Computed values

formula, space group, method, remark, result, experiment
Al5 As3 N2, R3m, DFT (PBEsol), -, formation energy from the elements -0.43 eV per atom, -
Ti3Cu, Pm-3n, BEEF-vdW, -, atomic volume 15.7 Å^3/atom, Ti3Cu (P4/mmm): volume 15.53 Å³/atom (diffraction)
MgCu2O3, Pmmn, DFT-LDA, "doubtful: a missing or small moment may come from starting with too little spin, or none", density of states within about 0.4 eV of the Fermi energy 0.343 states/eV per atom, -
Co1 Rh1 Ta1, P63/mmc, DFT (PBEsol), -, formation energy from the elements -0.40 eV per atom, -